DFT results

tetradymite-type Sb2SeTe2 (space group R-3m) by PET-OMAD-S+D3(BJ) (machine-learned potential) → volume 28.0 Å^3/atom; vs observed: volume 30.32 Å³/atom (302 K, diffraction)
Au2Ga2TeSe3 (space group C2) by HSE06 → volume 25.9 Å^3/atom
Cu2Zn3 (space group P-3m1) by HSE06 (remark: doubtful: it includes the strain energy of another functional's geometry) → ΔE_f -0.01 eV atom⁻¹; vs observed: Cu2Zn3 (phase not stated): formation enthalpy -16 kcal/mol, or -0.139 eV/atom (298 K)
AuSn (space group I4/mmm) by r2SCAN → ΔE_f -0.07 eV atom⁻¹; vs observed: AuSn (nickel arsenide structure, P63/mmc): formation enthalpy -31 kJ/mol
HgO (space group P6_3mc) by PBEsol (remark: without LO-TO splitting) → highest-frequency Γ mode without LO–TO splitting 323 cm-1
ScAlRu2 (space group Fm-3m) by HSE12s → calculated bandgap energy 0.00 eV
LuLaO2 (space group R-3m) by PBEsol → lowest ω_opt(Γ) (< 0 if imaginary) 109.7 cm-1, phonon-limited in-plane resistivity ρ_ab at 300 K 11.18 μΩ cm, c-axis resistivity due to electron-phonon scattering at 300 K 43.15 μΩ cm, electron-phonon mass enhancement parameter λ 0.199, electron MFP at 300 K 15.51 nm
LaScO3 (space group P6_3/mmc) by r²SCANh → volume 15.0 Å^3/atom; vs observed: LaScO3 (Pnma): volume 13.31 Å³/atom (diffraction)
Sc3AlO (space group Pmmm) by r²SCAN-L → mean density of states in a window of roughly ±0.2 eV centred on E_F 0.565 states/eV per atom
H3OCl (space group R3m) by r²SCAN+D3(BJ) (remark: without LO-TO splitting) → highest-frequency Γ mode without LO–TO splitting 2972 cm-1
Ba2OsBiO6 (space group R-3), +0.75% uniaxial strain along [1-100] by r²SCAN+D3(BJ) (remark: not the ground state) → magnetic moment 0.30 Bohr magnetons per atom
Ba2GaSbO6 (space group Fm-3m) by HSE06 → volume 13.0 Å^3/atom
Ta2Ti2CN3 (space group P3m1) by LDA → mean density of states in a window of roughly ±0.2 eV centred on E_F 0.760 states/eV per atom, maximum site-projected spin moment 0.013 μ_B
Cu2HgSiSeTe3 (space group Cm), -3.6% uniaxial strain along [100] by HSE06 → calculated minimum direct band gap 0.882 eV, energy difference ΔE with respect to the unstrained lattice 7.536 meV/atom, longitudinal stress in uniaxial tension (+) or compression (−) -2.360 GPa
Zn3GaO4 (space group I-42m) by r2SCAN → mean density of states in a window of roughly ±0.2 eV centred on E_F 0.095 states/eV per atom
GaAlN2 (space group Pmmn), at 8 GPa by r2SCAN → maximum distance from Al to its first-shell neighbors 2.045 Å, relative change in volume ΔV/V_0 -2.833 %
NbRu2Pt (space group C2/m) by PBEsol → volume 14.5 Å^3/atom
PtBiTe (space group Pmn21) by r²SCAN+SOC → ΔE_f -0.29 eV atom⁻¹
Ag3Al5 (space group Pmm2) by PBEsol → density ρ 5.861 g/cm³, average nearest-neighbor distance 2.752 Å, lattice parameter a 3.957 Å, cell parameter along the b axis 5.893 Å, unit cell dimension c 5.571 Å, average nearest-neighbor distance at the 12-coordinate Ag site 2.853 Å
ZrCoNiSi2 (space group I-4m2), +2% uniaxial strain along [001], other dimensions held by PBEsol+DMFT → largest long-lived d-shell local moment in the paramagnetic state 0.390 μ_B, largest unscreened (instantaneous) d-shell local moment 1.388 μ_B, m*/m_band 1.473
InGaAlP3 (space group C222_1) by PBEsol → hole effective mass (harmonic mean over directions) 0.241 m0, Voigt–Reuss–Hill shear modulus 42.48 GPa, modulus of elasticity (Hill average) 108.0 GPa, VRH Poisson's ratio 0.272, Vickers hardness (empirical model) 6.414 GPa
RbGeH3 (space group P2_1/m) by HSE06 (remark: doubtful: two programs disagree under PBEsol) → mean bond length at the Ge site for 3-fold coordination 1.607 Å
Ba2GaNbO6 (space group Fm-3m) by HSE06 → calculated bandgap energy 4.81 eV
LaYAgZn (space group P4mm) by r2SCAN → ΔE_f -0.33 eV atom⁻¹